[PBE+D3(BJ)] SiSe2 (P6_222, No. 180): softest optical mode frequency at q = 0 (negative if unstable) = -42.87 1/cm
[SevenNet-l3i5 (machine-learned potential)] IrCo2NiSi8 (R3m, No. 160): softest optical mode frequency at q = 0 (negative if unstable) = 47.53 1/cm
[AM05] BaB6 (Pm-3m, No. 221), +3% (111) biaxial strain: softest optical mode frequency at q = 0 (negative if unstable) = 149.1 1/cm
[PET-MAD-S 1.6+D3(BJ) (machine-learned potential)] Y6ScAlN8 (C2/m, No. 12): softest optical mode frequency at q = 0 (negative if unstable) = -99.78 1/cm
[MACE-MPA-0 (machine-learned potential)] MnFePtNi9 (P3m1, No. 156): softest optical mode frequency at q = 0 (negative if unstable) = 95.93 1/cm
[PBE+D3(BJ)] Ga2TeSe (P3m1), -0.8% biaxial strain in the (0001) plane: softest optical mode frequency at q = 0 (negative if unstable) = 20.61 1/cm
[SevenNet-0 (machine-learned potential)] PtZnSi2 (P-3m1, No. 164): softest optical mode frequency at q = 0 (negative if unstable) = -55.61 1/cm
[PET-OMat-S (machine-learned potential)] Mg2PtPb (P6_3/mmc, No. 194): softest optical mode frequency at q = 0 (negative if unstable) = 27.89 1/cm
[MACE-MPA-0 (machine-learned potential)] MgZn3S3Te (P3m1, No. 156), +1.5% strain applied along the [11-20] axis: softest optical mode frequency at q = 0 (negative if unstable) = 38.45 1/cm
[DFT (PBE)] GaAlN2 (P3m1, No. 156): softest optical mode frequency at q = 0 (negative if unstable) = 182.8 1/cm, relative permittivity εr (electronic contribution, averaged over directions) = 5.158, polarization-averaged long-wavelength refractive index = 2.271, refractive index difference ne − no = 0.038; vs expt.: Al0.5Ga0.5N (alloy, P63mc): electronic permittivity 4.4 (film, in the basal plane, infrared ellipsometry)
[DFT (PBEsol)] HfTiN2 (P4/mmm): softest optical mode frequency at q = 0 (negative if unstable) = 207.5 1/cm
[DFT (PBEsol)] TaZn2 (Fd-3m, No. 227): softest optical mode frequency at q = 0 (negative if unstable) = 103.4 1/cm
[DFT (r2SCAN)] TiAl3 (Cmmm): softest optical mode frequency at q = 0 (negative if unstable) = 96.09 1/cm
[PET-OMat-S (machine-learned potential)] Fe2PtNi5 (Pmmm, No. 47): softest optical mode frequency at q = 0 (negative if unstable) = 116.5 1/cm
[optB86b-vdW] GeS (R3m, No. 160): softest optical mode frequency at q = 0 (negative if unstable) = 110.6 1/cm
[PET-OMat-S (machine-learned potential)] ThGa2 (P6/mmm, No. 191), -1.5% (0001) biaxial strain: softest optical mode frequency at q = 0 (negative if unstable) = 65.29 1/cm
[DFT (PBE)] SnPbSi6 (R3m, No. 160): softest optical mode frequency at q = 0 (negative if unstable) = 52.10 1/cm
[PET-OMat-S (machine-learned potential)] Ga2TeS (R-3m, No. 166): softest optical mode frequency at q = 0 (negative if unstable) = 42.08 1/cm
[DFT (r2SCAN)] PbSrTi2O6 (P4mm): softest optical mode frequency at q = 0 (negative if unstable) = -71.64 1/cm
[PBE+D3(BJ)] cadmoselite (CdSe): softest optical mode frequency at q = 0 (negative if unstable) = 27.93 1/cm
[DFT-LDA] CuInCl4 (P2/m, No. 10): softest optical mode frequency at q = 0 (negative if unstable) = -35.43 1/cm
[CHGNet 0.3.0 (machine-learned potential)] Hf11VO24 (Pmm2): softest optical mode frequency at q = 0 (negative if unstable) = -46.54 1/cm
[SevenNet-l3i5 (machine-learned potential)] In2O (Pn-3m, No. 224): softest optical mode frequency at q = 0 (negative if unstable) = -102.0 1/cm
[PET-OMat-S (machine-learned potential)] Ge2SSe, freestanding sheet, biaxial strain ε∥ = +0.5% (remark: doubtful: it relaxed to a cell whose proportions differ from the given one's by over 8%): softest optical mode frequency at q = 0 (negative if unstable) = 74.38 1/cm